When CdIn2Se4 (α, P-42m) is measured, the smallest direct gap is 1.73 eV (absorption edge).
Task: estimate the B3LYP result for CdIn2Se4 (I-42m).
Answer: computed smallest direct gap 1.815 eV

Q: What does PBE give for Fe2CoNiB2 (Fmm2)?
A: The density of states within about 0.2 eV of the Fermi level is 0.926 states/eV per atom, the spin polarisation near the Fermi level is -36.36 % and the largest spin moment on one atom is 1.929 μB.

Q: What does PBE give for ZnMn2Se4 (Fd-3m) (-1.2% biaxial strain in the (001) plane)?
A: The density of states within about 0.4 eV of the Fermi level is 0.445 states/eV per atom, the spin polarisation near the Fermi level is 57.93 %, the largest spin moment on one atom is 3.758 μB, the energy relative to the unstrained cell is 0.830 meV/atom and the mean in-plane stress, positive in tension is -0.541 GPa.

Task: estimate the EAM (force field) result for tetragonal CuFe (P4/mmm, No. 123) (remark: doubtful: it relaxed to a cell whose proportions differ from the given one's by over 8%).
Answer: shear modulus (Hill average) 34.26 GPa, Young's modulus (Hill average) 94.12 GPa, elastic constant C11 210.6 GPa, elastic constant C12 54.14 GPa, elastic constant C13 117.9 GPa and elastic constant C33 126.1 GPa

Q: What does PBEsol+D3(BJ) give for 1T-SnSSe (biaxially strained by -0.5% in the (0001) plane)?
A: The energy relative to the unstrained cell is 0.526 meV/atom and the mean in-plane stress, positive in tension is -0.675 GPa.

Q: What does LDA give for monoclinic AlGaIn₂O₆ (Cm, No. 8)?
A: The electron effective mass is 0.19 electron masses.

Task: estimate the PBE+D3(BJ) result for hexagonal MoWS₂Te₂ (P-6m2, No. 187) (uniaxially strained by -1% along [0001]).
Answer: energy relative to the unstrained cell 0.546 meV/atom and uniaxial stress, positive in tension -0.762 GPa

In experiments on CoMnP (Pnma), a = 5.937, b = 3.5, c = 6.716 Å (diffraction, on the paper's own axes).
Task: estimate the PBE result for orthorhombic CoMnP (Pnma, No. 62) (biaxially strained by -1.5% in the (001) plane).
Answer: lattice constant a 5.791 Å, lattice constant b 3.396 Å, lattice constant c 6.743 Å, density 7.255 g/cm³, mean distance to the nearest neighbour 2.261 Å and shortest distance from P to its first shell of neighbours 2.187 Å

Task: estimate the PBE result for cubic Zn₄Mn (Im-3m, No. 229) (uniaxially strained by +2% along [001]) (remark: not the ground state; doubtful).
Answer: density of states within about 0.4 eV of the Fermi level 0.719 states/eV per atom

Q: What does PBEsol give for Pb4GeSeTe4 (R3m) (-0.8% biaxial strain in the (0001) plane)?
A: The hole mass (harmonic mean over directions) is 0.189 m_e, the energy relative to the unstrained cell is 0.914 meV/atom and the mean in-plane stress, positive in tension is -0.552 GPa.

Task: estimate the r2SCAN result for AgAuF4 (I4/mcm) (+2% biaxial strain in the (001) plane, other dimensions held).
Answer: mean distance to the nearest neighbour 2.057 Å, shortest distance from Ag to its first shell of neighbours 2.528 Å and longest distance from Ag to its first shell of neighbours 2.528 Å

Q: What does PET-OMAD-S (machine-learned potential) give for hexagonal In₂SbI (P-6m2, No. 187) (remark: doubtful: it includes the strain energy of another functional's geometry)?
A: The formation energy is -0.03 eV per atom.

Q: What does PBEsol give for monoclinic Cu₇AgO₄ (P2/m, No. 10) (biaxially strained by +1.5% in the (010) plane) (remark: doubtful: the k-points may have missed a band edge, or a crossing of bands)?
A: The electron effective mass is 1.07 electron masses.

Q: What does HSE06@PBE give for trigonal Ga₄In₄SSe₇ (P3m1, No. 156) (biaxially strained by -1.5% in the (0001) plane)?
A: The computed smallest direct gap is 1.508 eV.

Q: What does PET-MAD-S 1.6 (machine-learned potential) give for trigonal AlGaInSb₃ (P3m1, No. 156)?
A: The bulk modulus is 47 GPa.

Q: What does PBEsol give for HfNbO4 (Pc)?
A: The mean distance from the Nb site to its 7 nearest neighbours is 2.108 Å.

Q: What does PBE+D3(BJ) give for trigonal Sn₂VS₃Se₃ (P3m1, No. 156) (uniaxially strained by -1.2% along [1-100])?
A: The mean transverse strain is 0.391 %.

Task: estimate the PBEsol result for beta-Si₃N₄ (P6₃/m, No. 176) (uniaxially strained by -1.2% along [1-100]).
Answer: mean transverse strain 0.337 %

Task: estimate the PBE result for rhombohedral Al₂GaYO₆ (R32, No. 155) (R32 configuration, 100% heteroatomic pairs).
Answer: volume 10.6 Å³ per atom

Q: What does HSE06@PBE give for TaNbO5 (P2/m) (+0.75% shear strain between [001] and [010]) (remark: doubtful: the cells may differ in a second way, such as a distortion that only some of them made, so their differences needn't come from the stated change)?
A: The computed band gap is 3.83 eV.

Q: What does LDA give for monoclinic Au₄Co₄YLaAs₄ (Pm, No. 6)?
A: The computed band gap is 0.00 eV.

Task: estimate the GFN1-xTB (tight binding) result for rhombohedral C₃Si₂ (R3m, No. 160) (biaxially strained by -2% in the (11-20) plane).
Answer: computed smallest direct gap 0.836 eV

Experiment gives unstrained PbBr2 (Pnma) a volume of 30.34 Å³/atom (diffraction).
Q: What does rev-vdW-DF2 give for orthorhombic PbBr₂ (Cmce, No. 64) (biaxially strained by -1% in the (001) plane)?
A: The volume is 35.8 Å³ per atom.

Task: estimate the PET-OMat-S (machine-learned potential) result for Cd2NbC2 (Imm2).
Answer: formation energy 0.83 eV per atom